Simulation summary

Calculations on Mg$_5$SrSb$_4$ (No. 164) with GGA-PBEsol yield an elastic constant C13 of 23.33 GPa, an elastic constant C33 of 73.99 GPa, an elastic constant C44 of 19.45 GPa, a Poisson's ratio (Hill average) of 0.292, a longitudinal speed of sound in a polycrystal of 4.117 km/s and a transverse speed of sound in a polycrystal of 2.232 km/s.

Calculations on VRh2Ni (P4/mmm) with HSE yield an elastic constant C13 of 209.9 GPa, an elastic constant C33 of 397.7 GPa, an elastic constant C44 of 136.1 GPa, a Poisson's ratio (Hill average) of 0.310, a longitudinal speed of sound in a polycrystal of 6.392 km/s and a transverse speed of sound in a polycrystal of 3.356 km/s.

Calculations on MgIrCu$_2$ (No. 123) with GGA-PBEsol yield an elastic constant C13 of 149.6 GPa, an elastic constant C33 of 201.6 GPa, an elastic constant C44 of 117.0 GPa, a Poisson's ratio (Hill average) of 0.325, a longitudinal speed of sound in a polycrystal of 4.807 km/s and a transverse speed of sound in a polycrystal of 2.450 km/s.

With GGA-PBEsol, we obtain for Mg2CuInSe4 (I-42m) an elastic constant C13 of 46.71 GPa, an elastic constant C33 of 68.81 GPa, an elastic constant C44 of 24.52 GPa, a Poisson's ratio (Hill average) of 0.352, a longitudinal speed of sound in a polycrystal of 4.166 km/s and a transverse speed of sound in a polycrystal of 1.989 km/s.

Calculations on BaYTe₂ (R3̄m, no. 166) with GGA-PBEsol yield an elastic constant C13 of 39.49 GPa, an elastic constant C33 of 72.25 GPa, an elastic constant C44 of 42.83 GPa, a Drude plasma energy (mean over directions) of 3.877 eV, a Drude plasma energy (in the basal plane) of 4.028 eV and a Drude plasma energy (along c) of 3.556 eV.

Calculations on IrTiGe (No. 187) with GGA-PBEsol yield an elastic constant C13 of 80.80 GPa, an elastic constant C33 of 366.1 GPa, an elastic constant C44 of 62.91 GPa, a Poisson's ratio (Hill average) of 0.325, a longitudinal speed of sound in a polycrystal of 5.258 km/s and a transverse speed of sound in a polycrystal of 2.679 km/s.

Calculations on Al$_4$InBP$_6$ (No. 156) with GGA-PBEsol yield an elastic constant C13 of 49.62 GPa, an elastic constant C33 of 186.5 GPa, an elastic constant C44 of 39.34 GPa, a Poisson's ratio (Hill average) of 0.292, a Vickers hardness (empirical estimate) of 6.348 GPa and a longitudinal speed of sound in a polycrystal of 6.986 km/s.

Calculations on PbIn$_2$SrCl$_6$ (No. 146) with GGA-PBEsol yield an elastic constant C13 of 15.63 GPa, an elastic constant C33 of 15.83 GPa, an elastic constant C44 of 7.13 GPa, a Poisson's ratio (Hill average) of 0.381, a longitudinal speed of sound in a polycrystal of 2.561 km/s and a transverse speed of sound in a polycrystal of 1.123 km/s.

With DFT-LDA, we obtain for CuAu-type GaCuS$_2$ an elastic constant C13 of 80.32 GPa, an elastic constant C33 of 131.1 GPa, an elastic constant C44 of 55.81 GPa, a Poisson's ratio (Hill average) of 0.318, a longitudinal speed of sound in a polycrystal of 5.705 km/s and a transverse speed of sound in a polycrystal of 2.946 km/s.

Calculations on trigonal BaSi$_2$ (No. 164) (at 0.5 GPa) with r²SCAN yield an elastic constant C13 of 30.36 GPa, an elastic constant C33 of 87.12 GPa, an elastic constant C44 of 52.63 GPa, a Poisson's ratio (Hill average) of 0.206, a longitudinal speed of sound in a polycrystal of 5.175 km/s and a transverse speed of sound in a polycrystal of 3.150 km/s. Experimentally, BaSi2 (Pnma) at ambient pressure has a longitudinal speed of sound of 4.1 km/s (measured sound velocity).

With GGA-PBEsol, we obtain for Ta3In (P4/mmm) an elastic constant C13 of 126.6 GPa, an elastic constant C33 of 216.8 GPa, an elastic constant C44 of 103.5 GPa, a Drude plasma energy (mean over directions) of 3.767 eV, a Drude plasma energy (along c) of 3.019 eV and a resistivity times mean free path, ρλ (mean over directions) of 17.09 10⁻¹⁶ Ω m².

With GGA-PBEsol, we obtain for Zr2TiNi (P4mm) an elastic constant C13 of 106.2 GPa, an elastic constant C33 of 147.7 GPa, an elastic constant C44 of 52.75 GPa, a Drude plasma energy (mean over directions) of 3.644 eV, a Drude plasma energy (in the basal plane) of 3.822 eV and a Drude plasma energy (along c) of 3.261 eV.

Calculations on ZnHg$_2$Mg$_3$S$_6$ (No. 156) with GGA-PBEsol yield an elastic constant C13 of 43.08 GPa, an elastic constant C33 of 100.3 GPa, an elastic constant C44 of 15.72 GPa, a Poisson's ratio (Hill average) of 0.364, a longitudinal speed of sound in a polycrystal of 4.381 km/s and a transverse speed of sound in a polycrystal of 2.028 km/s.

With GGA-PBEsol, we obtain for Sr4SbTe2Cl (I4/mmm) an elastic constant C13 of 10.60 GPa, an elastic constant C33 of 61.23 GPa, an elastic constant C44 of 13.74 GPa, a Poisson's ratio (Hill average) of 0.243, a longitudinal speed of sound in a polycrystal of 3.594 km/s and a transverse speed of sound in a polycrystal of 2.094 km/s.

With GGA-PBEsol, we obtain for Zn$_2$RuCa (No. 123) an elastic constant C13 of 63.31 GPa, an elastic constant C33 of 110.9 GPa, an elastic constant C44 of 59.02 GPa, a Drude plasma energy (mean over directions) of 3.028 eV, a Drude plasma energy (in the basal plane) of 3.013 eV and a Drude plasma energy (along c) of 3.058 eV.

Calculations on Zn$_3$Cd$_2$BeTe$_6$ (No. 156) with GGA-PBEsol yield an elastic constant C13 of 29.89 GPa, an elastic constant C33 of 92.67 GPa, an elastic constant C44 of 17.37 GPa, a Poisson's ratio (Hill average) of 0.313, a longitudinal speed of sound in a polycrystal of 3.610 km/s and a transverse speed of sound in a polycrystal of 1.884 km/s.

Calculations on InK$_3$Br$_4$ (No. 139) with DFT-LDA yield an elastic constant C13 of 6.13 GPa, an elastic constant C33 of 53.36 GPa, an elastic constant C44 of 3.79 GPa, a Poisson's ratio (Hill average) of 0.323, a longitudinal speed of sound in a polycrystal of 3.096 km/s and a transverse speed of sound in a polycrystal of 1.583 km/s.

Calculations on MgAg2SiS4 (I-4) with GGA-PBEsol yield an elastic constant C13 of 59.46 GPa, an elastic constant C33 of 82.73 GPa, an elastic constant C44 of 21.30 GPa, a Poisson's ratio (Hill average) of 0.379, a longitudinal speed of sound in a polycrystal of 4.829 km/s and a transverse speed of sound in a polycrystal of 2.132 km/s.

Calculations on defect chalcopyrite Al$_2$ZnTe$_4$ with GGA-PBEsol yield an elastic constant C13 of 26.32 GPa, an elastic constant C33 of 52.49 GPa, an elastic constant C44 of 28.73 GPa, a Poisson's ratio (Hill average) of 0.247, a longitudinal speed of sound in a polycrystal of 3.535 km/s and a transverse speed of sound in a polycrystal of 2.049 km/s.

With HSE12s, we obtain for Y2CuAl (P4/mmm) an elastic constant C13 of 48.18 GPa, an elastic constant C33 of 109.9 GPa, an elastic constant C44 of 50.56 GPa, a Poisson's ratio (Hill average) of 0.238, a longitudinal speed of sound in a polycrystal of 4.946 km/s and a transverse speed of sound in a polycrystal of 2.899 km/s.

Calculations on PdV (No. 123) with HISS+SOC yield an elastic constant C13 of 121.9 GPa, an elastic constant C33 of 363.4 GPa, an elastic constant C44 of 95.95 GPa, a Poisson's ratio (Hill average) of 0.318, a longitudinal speed of sound in a polycrystal of 5.664 km/s and a transverse speed of sound in a polycrystal of 2.927 km/s.

Calculations on Al$_2$NiTa (No. 123) with HISS yield an elastic constant C13 of 129.3 GPa, an elastic constant C33 of 244.3 GPa, an elastic constant C44 of 134.4 GPa, a Poisson's ratio (Hill average) of 0.265, a longitudinal speed of sound in a polycrystal of 5.951 km/s and a transverse speed of sound in a polycrystal of 3.364 km/s.

Calculations on ScIn2YN4 (R3m) with GGA-PBEsol yield an elastic constant C13 of 97.03 GPa, an elastic constant C33 of 343.3 GPa, an elastic constant C44 of 94.22 GPa, a Poisson's ratio (Hill average) of 0.254, a longitudinal speed of sound in a polycrystal of 6.891 km/s and a transverse speed of sound in a polycrystal of 3.955 km/s.

With r2SCAN+rVV10, we obtain for MoHf2S6 (R-3) an elastic constant C13 of 12.09 GPa, an elastic constant C33 of 40.74 GPa, an elastic constant C44 of 12.56 GPa, a largest spin moment on one atom of 1.500 μB and a Poisson's ratio (Hill average) of 0.223.

With GGA-PBEsol, we obtain for Cu$_2$YLaO$_2$Te$_2$ (No. 99) an elastic constant C13 of 55.83 GPa, an elastic constant C33 of 92.67 GPa, an elastic constant C44 of 4.87 GPa and a Poisson's ratio (Hill average) of 0.391.

Calculations on Hf$_2$S (No. 164) with GGA-PBEsol yield an elastic constant C13 of 116.0 GPa, an elastic constant C33 of 232.4 GPa, an elastic constant C44 of 100.5 GPa, a Poisson's ratio (Hill average) of 0.310, a longitudinal speed of sound in a polycrystal of 4.498 km/s and a transverse speed of sound in a polycrystal of 2.360 km/s.

With GGA-PBEsol, we obtain for ScTeH (P-6m2) an elastic constant C13 of 48.56 GPa, an elastic constant C33 of 169.0 GPa, an elastic constant C44 of 76.83 GPa, a Poisson's ratio (Hill average) of 0.198, a longitudinal speed of sound in a polycrystal of 5.344 km/s and a transverse speed of sound in a polycrystal of 3.281 km/s.

Calculations on Sn$_2$BeMgAs$_4$ (No. 82) with GGA-PBEsol yield an elastic constant C13 of 44.92 GPa, an elastic constant C33 of 91.67 GPa, an elastic constant C44 of 38.19 GPa, a Poisson's ratio (Hill average) of 0.285, a longitudinal speed of sound in a polycrystal of 4.497 km/s and a transverse speed of sound in a polycrystal of 2.466 km/s.

Calculations on MgBaTe$_2$ (No. 160) with GGA-PBEsol yield an elastic constant C13 of 23.48 GPa, an elastic constant C33 of 84.45 GPa, an elastic constant C44 of 22.84 GPa, a Poisson's ratio (Hill average) of 0.285, a longitudinal speed of sound in a polycrystal of 3.505 km/s and a transverse speed of sound in a polycrystal of 1.923 km/s.

Calculations on TiPd2Zn3 (P4mm) with GGA-PBEsol yield an elastic constant C13 of 122.2 GPa, an elastic constant C33 of 193.5 GPa, an elastic constant C44 of 70.59 GPa, a largest spin moment on one atom of 0.376 μB and a Poisson's ratio (Hill average) of 0.393.

With GGA-PBEsol, we obtain for AlAgYLa (No. 99) an elastic constant C13 of 55.09 GPa, an elastic constant C33 of 89.47 GPa, an elastic constant C44 of 33.63 GPa, a Drude plasma energy (mean over directions) of 3.371 eV, a Drude plasma energy (in the basal plane) of 3.413 eV and a Drude plasma energy (along c) of 3.284 eV.

With GGA-PBEsol, we obtain for Ti$_3$Nb (No. 139) an elastic constant C13 of 119.0 GPa, an elastic constant C33 of 176.7 GPa, an elastic constant C44 of 39.54 GPa and a Poisson's ratio (Hill average) of 0.410.